Calculated properties

compound; symmetry; system; theory; remark; result; experiment
AlGa₂Ir₃; P4/mmm; -; HSE06; without LO-TO splitting; highest optical phonon frequency at Γ 392 1/cm; -
RuMoV₂N₂; C2; -; LDA; -; calculated E_g 0.00 eV; -
Cl; Cmce; -; PET-OMAD-S+D3(BJ) (machine-learned potential); doubtful: it relaxed to a cell whose proportions differ from the given one's by over 8%; volume per atom 23.8 Å^3/atom; volume 27.53 Å³/atom (22 K, diffraction)
Al₃CuNiRh; Amm2; -; HSE06; -; volume per atom 13.1 Å^3/atom; -
Pt₂Te; P6₃/mmc; +3% uniaxial strain along [1-100]; CHGNet 0.3.0 (machine-learned potential); -; wavenumber of the lowest-lying optical phonon at the Brillouin zone centre (negative if imaginary) 54.35 1/cm; -
In₃NAs₂; P3m1; +3% uniaxial strain along [0001], other dimensions held; PBEsol; -; "DOS within ~0.2 eV of E_F 0.155 states/eV per atom; orientationally averaged unscreened plasma frequency 1.534 eV; intraband plasma frequency ω_p (E ∥ ab) 1.717 eV; unscreened plasma frequency along c 1.077 eV; ρ_0λ averaged over transport directions 83.06 10⁻¹⁶ Ω m²; product of resistivity and electron mean free path in the ab plane 66.90 10⁻¹⁶ Ω m²"; -
InGa₃Zn₂O₈; R3̄m; -; PBEsol; -; static relative permittivity 11.8; -
Al2TeSe; P-6m2; -; r²SCAN+D4; -; formation energy -0.60 eV per atom; -
CsErS2; R-3m; +2.4% biaxial strain in the (0001) plane, other dimensions held; r²SCAN0; -; net magnetic moment μ 0.75 μB/atom; -
Sr2P; Pnnm; -; HSE12s; -; DOS within ~0.2 eV of E_F 0.806 states/eV per atom; -
La7In; Fm-3m; -; HSE06; -; formation energy -0.12 eV per atom; -
AlTaO4; P2/c; -; r²SCAN; -; ⟨d⟩ from the Al site to its 6 NNs 1.914 Å; -
Zr₂DyN₃; P3̄m1; -; r²SCAN; -; formation energy -1.93 eV per atom; -
Au₂BaGe₂; I4/mmm; -; PBEsol; -; c-axis resistivity scaling figure of merit (ρ_0λ) 13.32 10⁻¹⁶ Ω m²; -
GaIn₂As₂Sb; Cm; -; AK13; doubtful: the gap is so narrow that the bands may be inverted; electron band mass 0.03 m0; -
CuSbS; Pnma; -; r²SCAN; without LO-TO splitting; highest optical phonon frequency at Γ 334 1/cm; -